{"formula": "triclinic Ti3TeO8", "sg": "P1", "xc": "r²SCAN", "elastic modulus c24 [GPa]": 2.8, "elastic modulus c25 [GPa]": 3.0, "elastic modulus c26 [GPa]": 6.7, "elastic modulus c34 [GPa]": -1.2, "elastic modulus c35 [GPa]": 0.1, "elastic modulus c36 [GPa]": 0.0}
{"formula": "orthorhombic Cs2Mn3S4", "sg": "Ibam", "xc": "r²SCAN+rVV10", "volume per atom [Å³ per atom]": 26, "observed": "volume 26.86 Å³/atom (diffraction)"}
{"formula": "cubic Fe7GaN2", "sg": "Fm-3m", "xc": "r²SCAN", "wavelength of the dip in R(λ) [nm]": 610, "reflectivity at the dip [%]": 45}
{"formula": "Sr2NI", "sg": "P63/mmc", "xc": "r²SCAN+rVV10", "in-plane electron effective mass m*_ab [m_e]": 0.55, "electron effective mass along [001] [m_e]": 0.97}
{"formula": "TiTaMn", "sg": "I4mm", "xc": "r²SCAN", "volume per atom [Å³ per atom]": 15}
{"formula": "rhombohedral EuC2O2N2", "sg": "R3c", "xc": "r²SCAN", "electron band mass [m_e]": 3.60}
{"formula": "MnZn5", "sg": "Cm", "xc": "r²SCAN", "ρλ along the worst axis [×10⁻¹⁶ Ω m²]": 20.5}
{"formula": "monoclinic Rb3ScCr2S6", "sg": "C2/m", "xc": "r²SCAN", "convex hull distance ΔE_hull [meV per atom]": 20, "cohesive energy per atom [eV atom⁻¹]": 4.04, "density [g/cm^3]": 3.67}
{"formula": "Zr2IrPdCu2Al2", "sg": "P-4m2", "xc": "r²SCAN", "Zr 4d projected DOS at the Fermi level (states/eV per Zr atom)": 0.90, "Ir 5d projected DOS at the Fermi level (states/eV per Ir atom)": 0.50, "Pd 4d projected DOS at the Fermi level (states/eV per Pd atom)": 0.15, "Cu 3d projected DOS at the Fermi level (states/eV per Cu atom)": 0.23, "Al 3p projected DOS at the Fermi level (states/eV per Al atom)": 0.36}
{"formula": "orthorhombic LaZn2Sb2", "sg": "Cmcm", "xc": "r²SCAN", "DOS(E_F) (with SOC) [per eV per atom]": 0.36}
{"formula": "hexagonal Cu5Zn", "sg": "P-62m", "xc": "r²SCAN", "Cu 3d projected DOS at the Fermi level (states/eV per Cu atom)": 0.088, "Zn 3d projected DOS at the Fermi level (states/eV per Zn atom)": 0.008}
{"formula": "Sr2CaAs2", "sg": "Ibam", "xc": "r²SCAN+rVV10", "4s-projected electron count per As site in the occupied bands": 1.8, "centroid of the occupied As 4s PDOS (E_VBM = 0) [eV]": -9.26, "4p-projected electron count per As site in the occupied bands": 5.0, "centroid of the occupied As 4p PDOS (E_VBM = 0) [eV]": -1.18}
{"formula": "triclinic C10H12N2O8S2", "sg": "P-1", "xc": "r²SCAN+rVV10", "distance between the nearest hydrogen and nitrogen atoms [angstrom]": 1.04, "distance between the nearest carbon and hydrogen atoms [angstrom]": 1.08, "distance between the nearest oxygen and sulfur atoms [angstrom]": 1.44, "O–O nearest-neighbor distance [angstrom]": 1.48}
{"formula": "orthorhombic Th2AmAs3", "sg": "Immm", "xc": "r²SCAN+rVV10", "plasma energy [eV]": 2.77, "rms electron group velocity at E_F [×10⁵ m/s]": 4.40, "λ × ρ_0 [×10⁻¹⁶ Ω m²]": 29.9, "lowest plasma frequency ω_p [eV]": 2.09, "largest principal plasma frequency [eV]": 3.32, "product of bulk resistivity and mean free path (ρ_0λ) along the optimal axis [×10⁻¹⁶ Ω m²]": 22.9}
{"formula": "tetragonal Ca2Au4ZnSn3", "sg": "P-4m2", "xc": "r²SCAN", "mean atoms-in-molecules (AIM) charge on Ca [e]": 1.47, "mean atoms-in-molecules (AIM) charge on Au [e]": -1.05, "mean atoms-in-molecules (AIM) charge on Zn [e]": 0.34, "mean atoms-in-molecules (AIM) charge on Sn [e]": 0.30}
{"formula": "tetragonal Fe3Pt12Zn", "sg": "P4/mmm", "xc": "r²SCAN", "magnetization M [μB per atom]": 0.0}
{"formula": "Pb2HIO6", "sg": "P1", "xc": "r²SCAN", "main component V_zz of the EFG tensor at H [×10²¹ V/m²]": 3.74, "H quadrupolar asymmetry parameter η_Q": 0.06, "size of the H NMR quadrupolar coupling C_Q [MHz]": 0.258, "highest NQR transition frequency for H [MHz]": 0.197, "main component V_zz of the EFG tensor at I [×10²¹ V/m²]": 7.50, "I quadrupolar asymmetry parameter η_Q": 0.27}
{"formula": "orthorhombic W5Mn", "sg": "Cmmm", "xc": "r²SCAN + SOC", "μ_orb of Mn (spins ∥ a) [μB]": 0.099, "Mn orbital moment for magnetization along the b axis [μB]": 0.080}
{"formula": "triclinic C20H40CoN4O12", "sg": "P-1", "xc": "r²SCAN+rVV10", "pressure coefficient of the band gap dE_g/dP [meV/GPa]": 5.3, "computed band-gap deformation potential dE_g/d ln V [eV]": -0.06, "computed direct-gap volume deformation potential a_V [eV]": 0.01, "bulk modulus B [GPa]": 12.1}
{"formula": "tetragonal NaAlTe2", "sg": "I4/mcm", "xc": "r²SCAN", "E_g (r2SCAN, no SOC) [eV]": 1.75}
{"formula": "triclinic C16H13N3O2", "sg": "P-1", "xc": "r²SCAN+rVV10 shifted to the HSE06 gap", "direct absorption onset at α = 1 μm⁻¹ [eV]": 2.85, "computed onset energy in excess of the band gap E_g [eV]": 0.05, "direct absorption onset at α = 10 μm⁻¹ [eV]": 3.62, "α at 589 nm (direct transitions only) [per μm]": 0.00, "maximum theoretical PV efficiency for a 0.5-micrometer-thick absorber (direct absorption only) [%]": 4.3}
{"formula": "monoclinic Ca5PbBr12", "sg": "C2/m", "xc": "r²SCAN+rVV10", "convex hull distance ΔE_hull [meV per atom]": 7, "cohesive energy per atom [eV atom⁻¹]": 3.86, "density [g/cm^3]": 3.86, "heat of formation with spin-orbit effects included [eV atom⁻¹]": -2.066}
{"formula": "tetragonal Y12Al7P", "sg": "I4/mcm", "xc": "r²SCAN", "Y 4d projected DOS at the Fermi level (states/eV per Y atom)": 0.62, "Al 3p projected DOS at the Fermi level (states/eV per Al atom)": 0.15, "P 3p projected DOS at the Fermi level (states/eV per P atom)": 0.10}
{"formula": "monoclinic MnSnSe3", "sg": "P21/m", "xc": "r²SCAN+rVV10", "average Bader volume of Mn [Å3]": 11.9, "average Bader volume of Sn [Å3]": 18.5, "average Bader volume of Se [Å3]": 29.5}